| Compound | Symmetry | expt. | Theory | Volume [Å^3/atom] |
|---|---|---|---|---|
| In2Ga3AlAs3P3 | Cm, monoclinic | - | PBEsol | 23 |
| Hg2STe | R3m, rhombohedral | - | SevenNet-0 (machine-learned potential) | 32 |
| In3Al2GaP3As3 | Cm, monoclinic | - | PBEsol | 24 |
| TaNbP2O10 | P4mm, tetragonal | - | PBEsol | 12 |
| Zn8SeS6O | F-43m, cubic | - | LDA | 18 |
| KBr | Pm-3m, cubic | KBr (Fm-3m): volume = 35.69 Å³/atom (diffraction) | PBE | 33 |
| Na8SeS3 | Pm-3m, cubic | - | PBEsol | 24 |
| TaWO3 | Cm, monoclinic | - | LDA | 11 |
| PdSn4 | Ccce, orthorhombic | volume = 23.55 Å³/atom (diffraction) | PET-OMAD-S (machine-learned potential) | 23 |
| CoNiSnSi | P4mm, tetragonal | - | PET-OMat-S (machine-learned potential) | 14 |
| monoclinic Ga2O3 | - | volume = 10.44 Å³/atom (273 K, diffraction) | PET-MAD-S 1.6 (machine-learned potential) | 11 |
| Bi2Sb2Se3STe2 | Pm, monoclinic | - | PBE+D3(BJ) | 28 |